DFT results

Within r2SCAN, Au5 Pd6 Zr1 in Cmmm, no. 65 is found to have a volume of 16 Å3/atom.
Co2 Fe1 Sn3 in Cmmm, no. 65 was studied in r2SCAN, where its volume equals 17 Å3/atom.
Within r2SCAN+rVV10, AgMg2GaTe4 in I-42m is found to have a volume of 32 Å3/atom.
Measurements on Mg1 Pd1 (Pm-3m) find a volume of 15.78 Å³/atom (diffraction). Within r2SCAN, Mg1 Pd1 in P4/mmm, no. 123 is found to have a volume of 16 Å3/atom.
Within r2SCAN, O6 Sr1 Te1 Ti1 in P312, no. 149 is found to have a volume of 14 Å3/atom.
Within r2SCAN+rVV10, In4 Rb1 in I4/mmm, no. 139 is found to have a volume of 30 Å3/atom.
Within r2SCAN, O16 Ru1 Zn15 in P1, no. 1 is found to have a volume of 12 Å3/atom.
Within r2SCAN, η-Mo₃Co₃C is found to have a volume of 12 Å3/atom.
Within r2SCAN+rVV10, Sb1 Se3 Y1 in Pnma, no. 62 is found to have a volume of 29 Å3/atom.
When Cs1 Se3 Tb1 Zn1 (Cmcm) is measured, the volume is 29.93 Å³/atom (153 K, diffraction). Cs1 Se3 Tb1 Zn1 in Cmcm, no. 63 was studied in r2SCAN+rVV10, where its volume equals 30 Å3/atom.
Experiment gives SiSe2 (Ibam) a volume of 28.25 Å³/atom (diffraction). Within rev-vdW-DF2, silicon diselenide in P2₁/c, no. 14 is found to have a volume of 26 Å3/atom.
strontium scandate in Cmcm, no. 63 was studied in r2SCAN+rVV10, where its volume equals 12 Å3/atom.
Co3 Fe2 Mn1 in P4/mmm, no. 123 was studied in r2SCAN, where its volume equals 12 Å3/atom.
Within r2SCAN+rVV10, Rb1 Sb1 Se2 in P1̄, no. 2 is found to have a volume of 33 Å3/atom.
Al2 Ca2 O6 Sr1 in R3̄m, no. 166 was studied in r2SCAN+rVV10, where its volume equals 14 Å3/atom.
Co1 O7 Sc3 in Amm2, no. 38 was studied in r2SCAN, where its volume equals 10 Å3/atom.